Simulation summary

1. TiCuZnGa (#47): DFT-PBEsol formation energy -0.29 eV/atom
2. TaNb3Co4Ge4 (P-43m): DFT (r2SCAN) formation energy -0.51 eV/atom
3. zinc orthotitanate (#227): r²SCAN+rVV10 formation energy -2.37 eV/atom [experimental value: formation enthalpy = -2.443 eV/atom (298 K, experimental value quoted from Kubaschewski's tables)]
4. K$_{2}$TlBiI$_{4}$Br$_{2}$ (#1): PBEsol+D3(BJ) (remark: doubtful: it relaxed to a cell whose proportions differ from the given one's by over 8%) formation energy -1.39 eV/atom
5. Pb$_{4}$SnS$_{3}$TeSe (#44): DFT-PBEsol formation energy -0.47 eV/atom
6. MgY$_{2}$B$_{6}$ (#191): hybrid DFT (HSE06) formation energy -0.44 eV/atom
7. Sr$_{3}$ZnO (#221): MACE-MPA-0 (machine-learned potential) formation energy -1.14 eV/atom
8. Fe$_{3}$GaZn$_{2}$ (#191): DFT (r2SCAN) (remark: not the ground state) formation energy 0.16 eV/atom
9. NbW$_{5}$Ta$_{2}$ (#139): DFT (LDA) formation energy -0.10 eV/atom
10. TaAu (#129), 2/2 superlattice: rMS-RPBEl formation energy -0.13 eV/atom
11. TiNb$_{2}$ (#65): hybrid DFT (HSE06) formation energy 0.07 eV/atom
12. Ba$_{2}$PtCuSb$_{2}$ (#187): PET-OMAD-S (machine-learned potential) formation energy -0.79 eV/atom